We ran PBEsol on Cs2Zn3Zr2S8 (P-1) and found that its elastic Debye temperature is 213.7 K.
When SrHfO₃ (strontium hafnate) (No. 148) (-1% biaxial strain in the (0001) plane) is calculated with HSE06, the computed smallest direct gap is 6.366 eV. In experiments on SrHfO3 (Pnma), the band gap is 6.1 eV (film, spectroscopic ellipsometry).
When ordered In₂CS₀.₅Se₀.₅ (No. 82) is calculated with r²SCAN, the electron effective mass is 0.08 m_e.
We ran HSE06+BSE on MgCaRb₂F₆ (No. 225) and found that its binding energy of the lowest direct exciton is 1.430 eV and its refractive index at 589 nm with excitons is 1.515.
When Ca5VO6 (C2/m) is calculated with PBEsol+SOC (remark: not the ground state), the magnetic moment is 0.2 μB/atom.
When Sn₂YN₃ (No. 164) is calculated with AM05+SOC, the computed band gap is 0.0 eV.
We ran PBEsol+DMFT on 1T-manganese diselenide (+0.75% biaxial strain in the (0001) plane) and found that its largest lasting moment of a d shell in the paramagnet is 3.136 μB and its largest instantaneous moment of a d shell is 3.376 μB.
We ran vdW-DF2 on HfIrAl (F-43m) and found that its computed band gap is 0.0 eV.
When Ga₅RuSc (No. 123) is calculated with HSE06 (remark: without LO-TO splitting), the highest zone-center phonon is 276 cm-1.
We ran r2SCAN+rVV10 on V₃Ta₃Se₄ (No. 38) and found that its density of states within about 0.4 eV of the Fermi level is 0.775 states/eV per atom, its highest zone-centre vibration of the computed cell is 265.7 cm⁻¹ and its energy of mixing from Ta3Se2 and V3Se2 in the I4/mmm structure is 20.62 meV/atom.
We ran r²SCAN on ScYCS (No. 160) and found that its lattice constant a is 3.591 Å, its lattice constant c is 18.40 Å, its density is 4.312 g/cm³ and its mean distance to the nearest neighbour is 2.488 Å.
When Tl3Ga3SSe5 (Cm) is calculated with HSE06+D3(BJ), the computed smallest direct gap is 0.718 eV.
We ran PBEsol on Cu₂TaMg (No. 123) and found that its volume is 15 Å³/atom.
When MoTiSi₄ (No. 22) is calculated with r²SCAN, the resistivity at 300 K is 25 μΩ cm.
When B2AsSb (R3m) is calculated with PET-OMAD-S (machine-learned potential), the lowest optical phonon at the zone centre (negative if imaginary) is 73.76 cm⁻¹.
When SnHgAu₂SeTe₃ (No. 8) is calculated with PBEsol, the mean distance from the Au site to its 4 nearest neighbours is 2.665 Å.